With DFT (PBEsol), we obtain for antifluorite dimagnesium stannide (-1% (001) biaxial strain) (remark: without LO-TO splitting) a highest Γ-point phonon frequency of 224 1/cm. As measured, unstrained Mg2Sn (antifluorite, Fm-3m) has a highest zone-centre phonon of 221 cm⁻¹ (ceramic, 300 K, Raman spectroscopy).
With DFT (PBEsol), we obtain for beryllium molybdate (I4̄) an arithmetic mean of the Voigt and Reuss shear moduli of 27.16 GPa, an E_VRH of 73.35 GPa, an elastic stiffness constant C11 of 123.5 GPa, an elastic stiffness constant C12 of 50.49 GPa and an elastic stiffness constant C13 of 70.17 GPa.
Calculations on NaCl-type lithium bromide with PET-OMAD-S (machine-learned potential) yield a bulk modulus of 30 GPa. As measured, it has a bulk modulus of 23.8 GPa (rocksalt, 293 K).
With r2SCAN meta-GGA, we obtain for B3 zinc monoxide (ε_[110] = +1.2%, uniaxial) an average electron effective mass of 0.18 m_e. Experimentally, unstrained ZnO (P63mc) has an electron mass of 0.27 m_e (mean value).
With r2SCAN meta-GGA, we obtain for calcium tin antimonide (CaSn₂Sb₂) (P3̄m1) (lattice parameters set to CaZn₂Sb₂ values) a nearest-neighbor distance averaged over all atoms of 2.910 Å and a mean bond length between the Sn site and its 4 nearest neighbours of 2.988 Å.
With DFT (PBEsol), we obtain for tantalum titanium carbide (Ta₃TiC₄) (Pm3̄m) a bulk modulus of 329 GPa.
With PET-OMAD-S (machine-learned potential), we obtain for hafnium titanium nitride (HfTiN₂) (P4/mmm) a shear sound speed (polycrystalline) of 3.962 km s⁻¹ and a θD from elastic constants of 599.6 K.
With PET-OMat-S (machine-learned potential), we obtain for hexagonal molybdenum monophosphide (+3% (101̄0) biaxial strain) a strain energy Es of 35.97 meV atom⁻¹ and an average in-plane stress (σxx + σyy)/2 (tensile > 0) of 12.71 GPa.
Calculations on antifluorite Rb2S (Fm-3m) (+2.4% biaxial strain in the (110) plane) with DFT (PBEsol) (remark: without LO-TO splitting) yield a highest Γ-point phonon frequency of 146 1/cm.
Calculations on layered LiRhO₂ (-3% (0001) biaxial strain) with PET-OMAD-S (machine-learned potential) yield a strain energy Es of 15.51 meV atom⁻¹ and an average in-plane stress (σxx + σyy)/2 (tensile > 0) of -9.032 GPa.
Calculations on ZrO2 (P42/nmc) (+1% biaxial strain in the (001) plane) with rigid-ion Morse (force field) (remark: doubtful) yield a V/N of 11.2 Å³ per atom. When unstrained ZrO2 (P42/nmc) is measured, the volume is 11.13 Å³/atom (diffraction).
With PET-OMAD-S (machine-learned potential), we obtain for body-centered cubic elemental potassium an elastic stiffness constant C11 of 1.29 GPa, an elastic stiffness constant C12 of 6.16 GPa and an elastic stiffness constant C44 of 3.12 GPa. Experimentally, it has a C11 of 3.7 GPa (cubic, single crystal, 295 K), a C12 of 3.14 GPa (cubic, single crystal, 295 K) and a C44 of 1.88 GPa (bcc, single crystal, 295 K, adiabatic).